When beta-LiPb is calculated with CHGNet 0.3.0 (machine-learned potential), the atomic volume is 22.6 Å^3/atom. Experiment gives it a volume of 21.84 Å³/atom (diffraction). We ran SevenNet-0 (machine-learned potential) on TiVO₄ (I4̄m2) (started as Imm2) and found that its atomic volume is 11.6 Å^3/atom. When InGaSeTe (P-6m2) (at 4 GPa) is calculated with optB88-vdW, the atomic volume is 28.2 Å^3/atom. When LaNiInGa (Cmmm) is calculated with MACE-MPA-0 (machine-learned potential), the Hill-averaged shear modulus GH is 35.11 GPa and the Hill-averaged Young's modulus is 89.70 GPa. We ran WC on monoclinic hafnium dioxide (at 9 GPa) and found that its calculated smallest direct gap is 4.515 eV. In experiments on HfO2 (monoclinic, P21/c) at ambient pressure, the smallest direct gap is 5.61 eV (powder, 300 K, diffuse reflectance). We ran DFT-PBEsol on Cd3SeTe2 (C2) (-1.5% biaxial strain in the (001) plane) and found that its a-axis length is 7.430 Å, its b lattice parameter is 4.429 Å, its length of lattice vector c is 10.24 Å, its crystallographic density Dx is 6.619 g/cm³, its mean NN distance is 2.737 Å and its shortest Te–neighbor distance in the first coordination shell is 2.801 Å. When Na₂Bi₂S₃Te (Cm) is calculated with PBE0@PBE, the calculated smallest direct gap is 2.552 eV. We ran rev-vdW-DF2 on BaCaTi₂O₆ (P4/mmm) (+4.5% shear strain between [110] and [001]) and found that its calculated smallest direct gap is 1.984 eV. We ran DFT (LDA) on zincblende indium(III) phosphide (F4̄3m) (-1% biaxial strain in the (001) plane) and found that its atomic volume is 24.7 Å^3/atom. Experiment gives unstrained InP (F-43m) a volume of 25.03 Å³/atom (diffraction). We ran DFT-PBE on GeSi3O8 (P2/m) (-1% biaxial strain in the (010) plane) and found that its calculated smallest direct gap is 4.060 eV. When Sr₂ZnMoO₆ (Fm3̄m) (at 2.5 GPa) is calculated with PET-MAD-S 1.6 (machine-learned potential), the atomic volume is 12.2 Å^3/atom. As measured, Sr2ZnMoO6 (I4/m) at ambient pressure has a volume of 12.46 Å³/atom (diffraction). When BeSc₂P₂Te (P6̄m2) (on the lattice of BeSc2P2Se) is calculated with DFT-PBEsol (remark: doubtful: the gap is so narrow that the bands may be crossed or inverted), the calculated smallest direct gap is 1.178 eV.